We ran DFT (PBE) on SnSi<sub>5</sub>C<sub>6</sub> (space group #156) (-1.6% biaxial strain in the (0001) plane) and found that its volume per atom is 11.1 Å^3/atom.
When Sn<sub>4</sub>ZrGe<sub>5</sub> (space group #160) is calculated with r2SCAN meta-GGA, the volume per atom is 29.0 Å^3/atom.
Experiment gives PdCu3 (Pm-3m) a volume of 12.56 Å³/atom (diffraction). We ran DFT (PBEsol) on Cu3Au-type PdCu<sub>3</sub> and found that its volume per atom is 12.2 Å^3/atom.
We ran DFT (PBEsol) on ordered Ba<sub>0.5</sub>Ca<sub>0.5</sub>F<sub>2</sub> (space group #166) and found that its volume per atom is 16.4 Å^3/atom.
When Ti2Mo2C3Si (space group P63/mmc) (-1.6% biaxial strain in the (0001) plane) is calculated with SevenNet-0 (machine-learned potential), the volume per atom is 11.6 Å^3/atom.
We ran PET-OMat-S (machine-learned potential) on GeSb<sub>2</sub>Se<sub>2</sub>Te<sub>2</sub> (space group #166) (-1.5% biaxial strain in the (0001) plane) and found that its volume per atom is 27.0 Å^3/atom.
When MgCdZn<sub>2</sub>O<sub>4</sub> (space group #156) is calculated with SevenNet-l3i5 (machine-learned potential), the volume per atom is 13.5 Å^3/atom.
When InAlN2 (space group P3m1) is calculated with WC, the volume per atom is 12.9 Å^3/atom.
When wurtzite tin monocarbide is calculated with DFT (PBE), the volume per atom is 16.4 Å^3/atom.
Experiment gives unstrained Ge (Fd-3m) a volume of 22.63 Å³/atom (diffraction). We ran Tersoff (force field) on Ge (space group Ia-3) (-1.5% biaxial strain in the (110) plane) and found that its volume per atom is 20.6 Å^3/atom.
When Au3Cu (Pm-3m) is measured, the volume is 17.07 Å³/atom (diffraction). When L12-ordered Au<sub>3</sub>Cu is calculated with EAM (force field), the volume per atom is 15.7 Å^3/atom.
We ran PET-OMat-S (machine-learned potential) on PdNiSn<sub>2</sub> (space group #26) and found that its volume per atom is 18.5 Å^3/atom.
We ran DFT (PBEsol) on SiGe (space group P63mc) and found that its volume per atom is 21.4 Å^3/atom.
Experiment gives SiC (P63mc) a volume of 10.34 Å³/atom (diffraction). We ran optB86b-vdW on 2H-carborundum (space group #186) and found that its volume per atom is 10.5 Å^3/atom.
We ran PBE+D3 on Al<sub>4</sub>AsPSb<sub>2</sub> (space group #6) and found that its volume per atom is 25.5 Å^3/atom.
We ran PET-MAD-S 1.6 (machine-learned potential) on GaSb<sub>2</sub>PAs<sub>2</sub> (space group #119) and found that its volume per atom is 28.2 Å^3/atom.
We ran DFT (PBE) on PdCo<sub>3</sub>GeSi<sub>3</sub> (space group #6) and found that its volume per atom is 13.0 Å^3/atom.
When Ca<sub>2</sub>HfSnO<sub>6</sub> (space group #107) (at 6 GPa) is calculated with PET-MAD-S 1.6 (machine-learned potential), the volume per atom is 13.0 Å^3/atom.
When TaNb<sub>2</sub>C<sub>3</sub> (space group #12) (C2/m order with 50% unlike pairs) is calculated with r2SCAN meta-GGA, the volume per atom is 11.2 Å^3/atom.
When RbK7Co2O6 (space group C2/m) is calculated with PBE+U, the volume per atom is 22.1 Å^3/atom.
When ordered Sc<sub>0.25</sub>Al<sub>0.75</sub>N (space group #8) (+1% biaxial strain in the (100) plane) is calculated with DFT (PBE), the volume per atom is 11.7 Å^3/atom.
When CoV<sub>2</sub>Se<sub>4</sub> (space group #12) (+1% uniaxial strain along [100]) is calculated with r2SCAN meta-GGA, the volume per atom is 16.9 Å^3/atom.
In experiments on InI (Cmcm), the volume is 37.20 Å³/atom (diffraction). When indium monoiodide (space group #63) is calculated with DFT (PBEsol), the volume per atom is 34.7 Å^3/atom.
When TaPdSi4 (space group F222) (at 20 GPa) is calculated with DFT (PBEsol), the volume per atom is 13.0 Å^3/atom.
When La2CoO4 (Cmce) is measured, the volume is 13.50 Å³/atom (diffraction). We ran MACE-MPA-0 (machine-learned potential) on La2CoO4 (space group Cmmm) (remark: not the ground state) and found that its volume per atom is 13.8 Å^3/atom.
When CsCl-type SiRu (space group #221) (-0.8% biaxial strain in the (001) plane) is calculated with AM05+SOC, the volume per atom is 12.1 Å^3/atom.
When BaBiO<sub>2</sub>Cl (space group #63) (-1% biaxial strain in the (001) plane) is calculated with DFT-LDA, the volume per atom is 20.1 Å^3/atom.
When AlBN2 (space group C2/m) is calculated with DFT-LDA, the volume per atom is 10.4 Å^3/atom.
We ran MACE-MPA-0 (machine-learned potential) on MgZn<sub>2</sub>O<sub>3</sub> (space group #8) and found that its volume per atom is 12.3 Å^3/atom.
In experiments on VC (Fm-3m), the volume is 9.14 Å³/atom (diffraction). When rock-salt VC (space group Fm-3m) is calculated with DFT (PBE), the volume per atom is 9.0 Å^3/atom.
We ran DFT (PBEsol) on GaAlO<sub>3</sub> (space group #146) and found that its volume per atom is 9.6 Å^3/atom.
We ran DFT (PBE) on HfWO<sub>4</sub> (space group #123) (+3% biaxial strain in the (110) plane) and found that its volume per atom is 11.0 Å^3/atom.